Calculations on Ti$_3$GeO$_8$ (Cmmm) with GGA-PBE yield an average volume per atom of 10 Å³ per atom.
With PBE+D3(BJ), we obtain for ReMo$_{3}$S$_{8}$ (Imm2, No. 44) (biaxially strained by +0.5% in the (010) plane) a cell length a of 3.149 Å, a b-axis lattice constant of 24.04 Å, a unit-cell parameter c of 5.481 Å, a mass density of 5.846 g/cm^3, an avg. NN distance r$_{NN}$ of 2.394 Å and a minimum distance from Mo to its nearest neighbors of 2.399 Å.
With vdW-DF2, we obtain for ZnBa$_{2}$B$_{6}$O$_{12}$ (#148) a CBM effective mass of 0.54 m_0.
Experiment gives FeCl2 (R-3m) a volume of 21.91 Å³/atom (diffraction). Calculations on FeCl$_2$ (R$\bar{3}$m) with vdW-DF2 yield an average volume per atom of 23 Å³ per atom.
With TPSS, we obtain for Ta$_2$Nb$_5$C$_7$ (C2/m) (C2/m order with 38% unlike pairs) a DOS within ~0.4 eV of E$_F$ of 0.343 states/eV per atom.
With HSEsol, we obtain for HfCl$_4$ (P2/c) a calculated energy band gap of 5.1 eV.
Calculations on Pb$_2$HfSnO$_6$ (P4mm) with r2SCAN meta-GGA yield an enthalpy of formation of -2.2 eV/atom.
With GGA-PBEsol, we obtain for Ca$_2$SbI (P3m1) a lowest optical phonon frequency at Γ (imaginary shown as negative) of 50.50 cm⁻¹.
Calculations on Ta$_5$TiC$_6$ (C2/m) with GGA-PBEsol yield a DOS within ~0.4 eV of E$_F$ of 0.310 states/eV per atom.
Calculations on La$_2$ScInO$_6$ (P4/mmm) with r2SCAN meta-GGA (remark: doubtful) yield a reciprocal of the direction-averaged inverse hole effective mass of 1.127 m_0.
Calculations on ordered TiPtGe$_{0.5}$Si$_{0.5}$ (Pmn2$_1$) (+0.5% uniaxial strain along [010]) with r2SCAN meta-GGA yield a largest Ti–ligand distance in the first coordination shell of 3.430 Å and a mean lateral strain ε$_{lat}$ of -0.144 %.
Calculations on WVO$_4$ (Cmmm) with GGA-PBE yield a cell length a of 6.645 Å, a b-axis lattice constant of 6.853 Å, a unit-cell parameter c of 2.862 Å, a mass density of 7.614 g/cm^3, an avg. NN distance r$_{NN}$ of 1.967 Å and a minimum distance from O to its nearest neighbors of 1.942 Å.
Calculations on LiTiV$_2$O$_6$ (Cm) with GGA-PBEsol yield an average volume per atom of 10 Å³ per atom.
With GGA-PBE, we obtain for a sheet of MnGaAlTe$_4$ a DOS within ~0.2 eV of E$_F$ of 0.296 states/eV per atom, a spin polarization around the Fermi energy of 26.93 % and a largest atomic spin magnetic moment of 4.041 μ_B.
Calculations on ZnGeTi2O6 (R3) with GGA-PBE yield a reciprocal of the direction-averaged inverse hole effective mass of 4.508 m_0.
As measured, CdTe (cubic, F-43m) has a formation enthalpy of -100.8 kJ/mol (298 K). With revPBE+D3(BJ), we obtain for wurtzite CdTe an enthalpy of formation of -0.3 eV/atom.
Measurements on unstrained CoSi2 (Fm-3m) find a volume of 12.87 Å³/atom (diffraction). Calculations on fluorite-type CoSi$_2$ (+1.5% biaxial strain in the (001) plane) with GGA-PBEsol yield an average volume per atom of 13 Å³ per atom.
With GGA-PBE, we obtain for Co$_2$PtPd (Cmmm) (spins ferromagnetic) a cell length a of 5.365 Å, a b-axis lattice constant of 7.448 Å, a unit-cell parameter c of 2.680 Å, a mass density of 13.01 g/cm^3 and an avg. NN distance r$_{NN}$ of 2.657 Å.
Experiment gives Ge (Fd-3m) a shear modulus of 54.6 GPa, a Young's modulus of 133 GPa (single crystal, 298 K, whisker, along its axis), a C11 of 124 GPa (diamond, 298 K, ultrasound), a C12 of 48.26 GPa (diamond, single crystal, 298 K, adiabatic) and a C44 of 67.7 GPa (diamond structure, 298 K). Calculations on alpha-Ge with DFT-LDA yield a G$_H$ of 55.02 GPa, a modulus of elasticity (Hill average) of 131.8 GPa, a single-crystal elastic constant C11 of 127.7 GPa, a single-crystal elastic constant C12 of 45.14 GPa and a single-crystal elastic constant C44 of 66.68 GPa.
Calculations on MoReS$_4$ (Cm) with PBE+D3(BJ) yield an average volume per atom of 17 Å³ per atom.
Calculations on KLaTi2O6 (Amm2) (on the lattice of KLaZr2O6) with GGA-PBEsol yield a calculated minimum vertical band gap of 2.932 eV.
With GGA-PBEsol, we obtain for Li$_2$RhAlO$_4$ (P$\bar{3}$m1) an average volume per atom of 11 Å³ per atom.
Calculations on RuCo$_2$Cu (C2/m) (+2.4% uniaxial strain along [010]) with GGA-PBEsol (remark: not the ground state) yield an average volume per atom of 11 Å³ per atom.
With GFN1-xTB (tight binding), we obtain for B$_2$NP (P$\bar{6}$m2) (remark: doubtful: it relaxed to a cell whose proportions differ from the given one's by over 8%) an average volume per atom of 12 Å³ per atom.
Calculations on ordered Cd$_{0.5}$Zn$_{0.5}$Se$_{0.5}$Te$_{0.5}$ (Pmm2) (+1% biaxial strain in the (001) plane) with HSE06@PBE yield a calculated minimum vertical band gap of 1.529 eV.
Calculations on B$_3$AlP$_2$As$_2$ (Cm) with PET-OMat-S (machine-learned potential) yield a lowest optical phonon frequency at Γ (imaginary shown as negative) of 86.44 cm⁻¹.
Calculations on Hf3V2N5 (Immm) with r2SCAN meta-GGA yield an average volume per atom of 11 Å³ per atom.
Calculations on TaVMoO$_8$ (Cm) (-0.75% biaxial strain in the (010) plane) with MACE-MPA-0 (machine-learned potential) yield an energy difference ΔE with respect to the unstrained lattice of 1.142 meV per atom and a ⟨σ$_∥$⟩ (tension positive) of -1.797 GPa.
With DFT-LDA, we obtain for ordered WS$_{0.75}$Se$_{1.25}$ (P3m1) (+2% biaxial strain in the (0001) plane, other dimensions held) a reciprocal of the direction-averaged inverse hole effective mass of 0.795 m_0.
Measurements on Ga0.5In0.5N (alloy, wurtzite, P63mc) find a band gap of 1.75 eV (film, 295 K, optical absorption). Calculations on ordered Ga$_{0.5}$In$_{0.5}$N (R$\bar{3}$m) (-3.6% biaxial strain in the (0001) plane, other dimensions held) with PBEsol+D3(BJ) yield a calculated minimum vertical band gap of 0.982 eV.
Calculations on Fe2Ga (Cmmm) (on the lattice of Fe2Sn) with GGA-PBEsol yield a total magnetic moment per atom of 0.0 μ_B/atom.
With GGA-PBEsol, we obtain for CsCNS (Pnma) (-1% biaxial strain in the (001) plane) an energy difference ΔE with respect to the unstrained lattice of 0.440 meV per atom and a ⟨σ$_∥$⟩ (tension positive) of -0.221 GPa.